Simulation summary

crystal, symmetry, case, theory, result, expt.
Ge1 Nb2 Si1 V2, P4mm, -, MACE-MPA-0 (machine-learned potential), shear modulus (Hill average) 66.19 GPa; Young's modulus (Hill average) 173.8 GPa; elastic constant C11 203.4 GPa; elastic constant C12 173.6 GPa; elastic constant C13 84.95 GPa; elastic constant C33 299.8 GPa, -
Al2 As1 Ga1 P2, I-4m2, "biaxially strained by +4.5% in the (001) plane, cell otherwise fixed", PBEsol, calculated smallest direct gap 1.181 eV, -
Mg5 Se2 Te3, I-4m2, [001] axis strained uniaxially by -1.6%, r²SCAN, "energy relative to the unstrained cell 0.505 meV/atom; uniaxial stress, positive in tension -0.320 GPa", -
Mg2 O8 V3, P6_3mc, in the unit cell of Mg2Mo3O8, PBEsol+DMFT, largest lasting moment of a d shell in the paramagnet 0.721 μB; largest instantaneous moment of a d shell 1.585 μB; mass enhancement of the quasiparticles 2.232, -
CoNiB, Fmmm, -, AM05, net moment 0.2 μB/atom, -
Ge1 Ti1 V1, I4/mmm, -, r²SCAN, lowest optical phonon at the zone centre (negative if imaginary) 134.6 cm⁻¹, -
As1 Ca1 Cd1 H1, P6_3mc, [11-20] axis strained uniaxially by +1%, PBEsol, "energy relative to the unstrained cell 0.511 meV/atom; uniaxial stress, positive in tension 0.839 GPa", -
r-BN, R3m, at 1.5 GPa, GFN1-xTB (tight binding), calculated band gap 4.0 eV, "BN (3-layer polytype, R3m) at ambient pressure: optical gap = 5.95 eV (8 K, micro-photoluminescence)"
Al1 In3 P4, Pmm2, in the unit cell of In3AlAs4, SCAN+rVV10, calculated smallest direct gap 0.939 eV, "Al1 In3 P4 (alloy, P63mc): band gap = 2.05 eV (nanostructure, 300 K, cathodoluminescence)"
NiCrF6, R-3, -, PBEsol0, net moment 0.0 μB/atom, -
S1 Se1 Zn2, P-4m2, -, HSE06, calculated smallest direct gap 2.779 eV, -
Al1 Ru3 Ti2, P4/mmm, -, BLYP, density of states within about 0.2 eV of the Fermi level 0.392 states/eV per atom, -
Ti4Zr, I4/m, -, HISS, density of states within about 0.2 eV of the Fermi level 0.824 states/eV per atom, -
Mg1 Se2 Zn1, R3m, (0001) in-plane biaxial strain of -3%, HSE06, calculated band gap 2.8 eV, -
Pt1 Rh2 W3, P3m1, -, r²SCAN, energy of formation 0.0 eV/atom, -
Al1 Ga2 P2 Sb1, P3m1, -, MS2, calculated band gap 0.2 eV, -